{"compound": "ilmenite LiNbO3", "method": "SevenNet-l3i5+D3(BJ) (machine-learned potential)", "atomic volume [Å3/atom]": 11.2, "measured": "volume 11.26 Å³/atom (diffraction)"}
{"compound": "Mg3Cd2Zn3O8", "space_group": "P3m1, No. 156", "method": "PBE+D3", "remark": "doubtful: it includes the strain energy of another functional's geometry", "formation energy per atom [eV atom⁻¹]": -1.80}
{"compound": "Cr5NiTe6", "space_group": "P-3m1, No. 164", "method": "PBE", "DOS within ~0.4 eV of EF [states/eV per atom]": 0.592, "spin polarization near EF [%]": 48.31, "max. atomic spin moment ms [Bohr magnetons]": 3.358}
{"compound": "AgZn2GaO4", "space_group": "P2/m, No. 10", "system": "+2.4% strain along the [001] axis, no transverse cell relaxation", "method": "PBEsol", "average nearest-neighbor distance [Å]": 2.028, "smallest first-neighbour distance of gallium [Å]": 2.000, "longest Ga–neighbour distance in the first coordination sphere [Å]": 2.054}
{"compound": "Pt7Au", "space_group": "Fm-3m, No. 225", "method": "GFN1-xTB (tight binding)", "C11 [GPa]": 187.2, "C12 [GPa]": 190.4, "C44 [GPa]": -16.98}
{"compound": "Li2MnSiO4", "space_group": "Fmm2, No. 42", "system": "under biaxial strain of -0.5% in the (100) plane", "method": "PBEsol", "calculated band gap [eV]": 1.83}
{"compound": "CsSb2", "space_group": "Fd-3m, No. 227", "method": "PBEsol", "calculated band gap [eV]": 0.00}
{"compound": "SnMoTe4", "system": "sheet", "method": "PBE", "average nearest-neighbor distance [Å]": 2.788, "separation of the outermost nuclei along the surface normal [Å]": 3.679, "unit cell dimension a [Å]": 3.653, "lattice parameter b [Å]": 7.210, "average Sn-site bond length (6 nearest neighbors) [Å]": 3.074}
{"compound": "cubic ReO3", "space_group": "Pm-3m", "method": "r²SCAN+SOC", "Voigt-Reuss-Hill Poisson ratio ν_VRH": 0.279, "polycrystalline longitudinal sound velocity [km s⁻¹]": 7.788, "isotropic aggregate VS [km s⁻¹]": 4.314, "elastic Debye temperature θD [K]": 606.2, "measured": "Poisson's ratio 0.235 (cubic, 293 K, Hill average from single-crystal elastic constants, resonance), Debye temperature 576.1 K (cubic, single crystal, 293 K, from elastic constants, from Hill average of single-crystal elastic constants, resonance)"}
{"compound": "cubic perovskite CaHfO3", "space_group": "Pm-3m, No. 221", "method": "revTPSS", "remark": "doubtful", "harmonic average of the effective mass of holes over crystal directions [mₑ]": 1.238}
{"compound": "rutile SnO2", "space_group": "P42/mnm, No. 136", "method": "PW91", "calculated band gap [eV]": 0.96, "measured": "band gap 3.6 eV (bulk)"}
{"compound": "NiAgPt2", "space_group": "R-3m", "method": "EAM (force field)", "bulk modulus B0 [GPa]": 189}